Calculations on rock-salt caesium iodide with LDA yield a Poisson's ratio (Hill average) of 0.328, a longitudinal speed of sound in a polycrystal of 2.208 km/s, a transverse speed of sound in a polycrystal of 1.116 km/s and an elastic Debye temperature of 99.76 K. In experiments on CsI (CsCl type, Pm-3m), the Poisson's ratio is 0.258 (298 K, Hill average of measured single-crystal constants, ultrasonic pulse), the longitudinal speed of sound is 2.225 km/s (286 K, Hill average from single-crystal constants, ultrasonic pulse) and the transverse speed of sound is 1.276 km/s (286 K, Hill average of single-crystal elastic constants, ultrasonic pulse). In experiments on CsI (Pm-3m), the Debye temperature is 124 K (single crystal, calorimetric, specific heat at 1.7-20 K). Calculations on L12 Ir3Nb with PBEsol yield a resistivity at 300 K of 7.7 μΩ cm.